{"compound": "SnAs2Se2Te2", "system": "atomically thin sheet", "method": "rVV10", "mean distance to the nearest neighbour [Å]": 2.844, "height between the outermost atoms [Å]": 10.96, "lattice constant a [Å]": 4.067, "mean distance from the As site to its 6 nearest neighbours [Å]": 2.882}
{"compound": "TaMoS2Se2", "space_group": "No. 187", "system": "+1.5% biaxial strain in the (0001) plane", "method": "PBE+D3(BJ)", "volume [Å³/atom]": 19.7}
{"compound": "Ag2Mn2OF6", "space_group": "Fd-3m", "method": "PBE+U", "volume [Å³/atom]": 13.9}
{"compound": "Sr2HfNbO6", "space_group": "No. 87", "system": "-0.75% biaxial strain in the (100) plane", "method": "PBEsol", "volume [Å³/atom]": 13.1}
{"compound": "CoFePt3Ni3", "space_group": "No. 115", "method": "PBE", "energy of formation [eV/atom]": -0.12}
{"compound": "tetragonal barium titanium oxide", "space_group": "No. 99", "system": "-1% uniaxial strain along [100]", "method": "r2SCAN", "volume [Å³/atom]": 12.9, "expt.": "unstrained BaTiO3 (P4mm): volume = 12.85 Å³/atom (diffraction)"}
{"compound": "zinc aluminate spinel", "system": "-3% biaxial strain in the (001) plane", "method": "PBE", "static permittivity": 8.9, "expt.": "unstrained ZnAl2O4 (Fd-3m): static permittivity = 8.5 (ceramic, at 12.3 GHz)"}
{"compound": "FeCo2Pt", "space_group": "No. 187", "method": "PBEsol", "density [g/cm³]": 12.67, "mean distance to the nearest neighbour [Å]": 2.480, "lattice constant a [Å]": 2.618, "lattice constant c [Å]": 8.142, "mean distance from the Pt site to its 12 nearest neighbours [Å]": 2.628}
{"compound": "BFN", "space_group": "No. 123", "system": "P4/mmm order with 67% unlike pairs", "method": "PET-OMat-S (machine-learned potential)", "volume [Å³/atom]": 14.0}
{"compound": "Hf2Au", "space_group": "No. 139", "method": "PBE+SOC", "density of states within about 0.2 eV of the Fermi level [states/eV per atom]": 0.377, "mean Fermi velocity [10⁵ m/s]": 4.737}
{"compound": "ScBN2", "space_group": "No. 8", "method": "LDA", "remark": "doubtful: it includes the strain energy of another functional's geometry", "energy of formation [eV/atom]": -1.11}
{"compound": "Ga2BC2", "space_group": "I4/mmm", "method": "PBEsol", "volume [Å³/atom]": 10.8}
{"compound": "HfSiC2", "space_group": "P63mc", "system": "-0.8% biaxial strain in the (0001) plane", "method": "PBE", "strain normal to the (0001) plane [%]": 0.415}
{"compound": "Al4NPAs2", "space_group": "No. 111", "method": "PET-OMat-S (machine-learned potential)", "lowest optical phonon at the zone centre (negative if imaginary) [cm⁻¹]": 107.5}
{"compound": "SnSi5", "space_group": "P3m1", "system": "+0.5% biaxial strain in the (0001) plane", "method": "PET-MAD-S 1.6 (machine-learned potential)", "remark": "without LO-TO splitting", "top optical phonon [cm-1]": 493}
{"compound": "alpha-vanadia", "space_group": "No. 59", "method": "LDA", "remark": "doubtful: it relaxed to a cell whose proportions differ from the given one's by over 8%", "volume [Å³/atom]": 11.6, "expt.": "volume = 12.91 Å³/atom (diffraction)"}
{"compound": "platinum(IV) selenide", "system": "atomically thin sheet, +0.75% biaxial strain in its plane", "method": "PBEsol+SOC", "electron affinity [eV]": 4.38}
{"compound": "Mg3Cd", "space_group": "Pm-3m", "system": "on the lattice of Mg3Tm", "method": "PBE+U", "bulk modulus [GPa]": 14}
{"compound": "Ag3Cu5O4", "space_group": "Cm", "system": "+3% biaxial strain in the (001) plane, other dimensions held", "method": "PBEsol", "mean distance to the nearest neighbour [Å]": 1.915, "shortest distance from Ag to its first shell of neighbours [Å]": 2.103, "longest distance from Ag to its first shell of neighbours [Å]": 2.206}
{"compound": "CoPd3Ni2", "space_group": "No. 38", "system": "+2% biaxial strain in the (001) plane", "method": "PBE", "volume [Å³/atom]": 13.6}
{"compound": "NaNbS2", "space_group": "No. 194", "system": "+3% biaxial strain in the (10-10) plane", "method": "PET-OMAD-S (machine-learned potential)", "lowest optical phonon at the zone centre (negative if imaginary) [cm⁻¹]": 43.74}
{"compound": "Ag4ClI3", "space_group": "No. 156", "system": "+1% uniaxial strain along [11-20]", "method": "LDA", "volume [Å³/atom]": 28.0}
{"compound": "Ca3PF3", "space_group": "Pm-3m", "method": "PET-MAD-S 1.6 (machine-learned potential)", "longitudinal speed of sound in a polycrystal [km/s]": 6.356, "transverse speed of sound in a polycrystal [km/s]": 3.916, "elastic Debye temperature [K]": 466.2}
{"compound": "zinc germanium dinitride", "space_group": "No. 156", "system": "+2.4% uniaxial strain along [11-20]", "method": "LDA", "volume [Å³/atom]": 11.3, "expt.": "unstrained ZnGeN2 (Pna21): volume = 11.40 Å³/atom (diffraction)"}
{"compound": "Hg2SSe", "space_group": "No. 31", "method": "PET-OMat-S+D3(BJ) (machine-learned potential)", "volume [Å³/atom]": 27.7}
{"compound": "BaCaHfZrO6", "space_group": "I-4", "system": "-1% biaxial strain in the (100) plane", "method": "PBE0@PBE", "calculated smallest direct gap [eV]": 6.404}
{"compound": "TaWMo2Ge4Si4", "space_group": "No. 44", "system": "at 20 GPa", "method": "PBE", "volume [Å³/atom]": 13.5}
{"compound": "InGaNAs", "space_group": "No. 160", "system": "+2% biaxial strain in the (11-20) plane, other dimensions held", "method": "LDA", "remark": "doubtful", "energy relative to the unstrained cell [meV/atom]": 8.504}
{"compound": "cubic Y2O3", "space_group": "Ia-3", "system": "+2.4% biaxial strain in the (001) plane", "method": "PBEsol", "calculated band gap [eV]": 3.93, "expt.": "unstrained Y2O3 (cubic, Ia-3): band gap = 5.6 eV"}
{"compound": "Sc2InN3", "space_group": "No. 164", "system": "+1.2% shear strain between [0001] and [1-100]", "method": "HSE06", "calculated smallest direct gap [eV]": 2.207}
{"compound": "BaSc2TiO6", "space_group": "No. 155", "method": "r2SCAN", "lattice constant a [Å]": 5.624, "lattice constant c [Å]": 14.48, "density [g/cm³]": 4.661, "mean distance to the nearest neighbour [Å]": 1.983}
{"compound": "AgCd2AlS4", "space_group": "No. 31", "method": "PET-MAD-S 1.6 (machine-learned potential)", "volume [Å³/atom]": 23.3}